Task: estimate the hybrid DFT (HSE06) result for CsRbBr2I4 (R-3m).
Answer: calculated VBM–CBM gap 2.6 eV

Task: estimate the HSE12 result for AgIn5 (I4/mcm) (at 1 GPa).
Answer: calculated VBM–CBM gap 0.0 eV

Experiment gives unstrained MoAs2 (C2/m) a band gap of 0 eV (a metal, no gap).
Task: estimate the PBEsol+DMFT result for molybdenum diarsenide (MoAs₂) (Cmc2₁) (-2% equibiaxial strain in (001)).
Answer: calculated VBM–CBM gap 0.0 eV

When unstrained GeO2 (rutile, P42/mnm) is measured, the band gap is 4.6 eV (single crystal, spectroscopic ellipsometry).
Q: What does PBE0@PBE give for argutite (germanium dioxide) (-0.5% [100] uniaxial strain)?
A: The calculated VBM–CBM gap is 4.2 eV.

Q: What does HSE12s give for In₄N₃P (Cm)?
A: The calculated VBM–CBM gap is 0.2 eV.

Task: estimate the hybrid DFT (HSE06) result for Na2AgAuS2 (P-6m2).
Answer: calculated VBM–CBM gap 0.0 eV

Task: estimate the DFT-PBEsol result for KGdRu₂O₆ (P4/mmm) (using the KLaRu₂O₆ cell parameters).
Answer: calculated VBM–CBM gap 0.0 eV

Task: estimate the hybrid DFT (HSE06) result for Nb₃Mn₂Ag (P4/mmm).
Answer: calculated VBM–CBM gap 0.0 eV

Q: What does HISS give for Ti₃Sn (Cmcm) (at 12 GPa)?
A: The calculated VBM–CBM gap is 0.0 eV.

Q: What does hybrid DFT (HSE06) give for SrSc₂S₃O (Cmc2₁)?
A: The calculated VBM–CBM gap is 2.0 eV.

Q: What does HISS give for MoPt2Cd (P4/mmm)?
A: The calculated VBM–CBM gap is 0.0 eV.

Task: estimate the HSE12s result for Zr10MoW (P-1).
Answer: calculated VBM–CBM gap 0.0 eV

Q: What does DFT (r2SCAN) give for Pb₂FeMoO₆ (I4/m)?
A: The calculated VBM–CBM gap is 0.0 eV.

In experiments on As2S3 (amorphous) at ambient pressure, the optical gap is 2.4 eV (Tauc gap, bulk glass, approximate).
Q: What does r2SCAN+D3(BJ) give for anorpiment (arsenic trisulfide) (at 1 GPa)?
A: The calculated VBM–CBM gap is 1.9 eV.

Q: What does HISS give for HfTiV2Se2Te6 (P1) (on the lattice of HfTiZr2Se2Te6)?
A: The calculated VBM–CBM gap is 0.0 eV.

As measured, SiC (phase not stated) has a band gap of 2.9 eV.
Task: estimate the hybrid DFT (HSE06) result for silicon carbide (SiC) (P3m1).
Answer: calculated VBM–CBM gap 1.8 eV